Formula & Space group & System & Theory & Remark & Computed band gap E$_{g}$ [eV] & expt. \\
\hline
monoclinic TlGaSe2 & C2/c & on the HSE06 structure & HSE06 with spin-orbit coupling & - & 1.9 & band gap 1.95 eV (monoclinic, indirect) \\
ZrI$_{3}$ (zirconium iodide) & Pmmn, no. 59 & - & r2SCANh & - & 1.1 & - \\
chalcopyrite AgGaSe2 & I-42d & - & BEEF-vdW & - & 0.3 & band gap 1.82 eV (chalcopyrite) \\
CsTmCdTe$_{3}$ (cesium thulium cadmium telluride) & Cmcm, no. 63 & - & HSE06, corrected for spin-orbit coupling & 4f levels left out & 2.0 & band gap 2.01 eV (orthorhombic) \\
KPb2Cl5 & P21/c & on the r2SCAN+rVV10 structure & mBJ & it relaxed far from the starting structure & 4.8 & band gap 4.79 eV (monoclinic) \\
cubic BaSnO3 & Pm-3m & on the r2SCAN structure & G0W0 from PBE & - & 2.6 & band gap 3.1 eV (perovskite) \\
hydroxyl topaz (Al$_{2}$SiO$_{6}$H$_{2}$) & Pnma, no. 62 & - & r2SCAN+D3 & - & 6.4 & - \\
CdNa$_{2}$Ge$_{2}$Se$_{6}$ & Cc, no. 9 & at the r2SCAN+rVV10 geometry & HSE06 with spin-orbit coupling & - & 2.4 & - \\
α-Li$_{3}$N & - & - & r2SCAN+D4 & - & 1.5 & band gap 2.2 eV (300 K) \\
Pb$_{3}$BiP$_{3}$O$_{12}$ & Cc, no. 9 & structure relaxed at the r²SCAN level & HSE06 & - & 5.1 & - \\
Cu$_{3}$CdTi$_{4}$O$_{12}$ (copper cadmium titanium oxide) & Im$\bar{3}$, no. 204 & - & r2SCAN0 & - & 4.6 & - \\
half-Heusler CdLiP & F$\bar{4}$3m, no. 216 & structure relaxed at the r²SCAN level & HSE06 & - & 1.4 & band gap 1.3 eV (half-Heusler) \\
CsCeCdSe$_{3}$ (cesium cerium cadmium selenide) & Cmcm, no. 63 & at the r2SCAN+rVV10 geometry & B3LYP & - & 3.5 & band gap 2.4 eV (orthorhombic) \\
marcasite-type OsAs$_{2}$ & - & structure relaxed at the r²SCAN level & QSGW with the vertex & - & 1.0 & optical gap 0.9 eV (300 K, direct) \\
BaHgS$_{2}$ (barium mercury sulfide) & Pmc2$_{1}$, no. 26 & - & optB88-vdW & - & 1.1 & - \\
CaMgSi (calcium magnesium silicide) & Pnma, no. 62 & - & AM05 & - & 0.0 & band gap 0.26 eV (photoemission) \\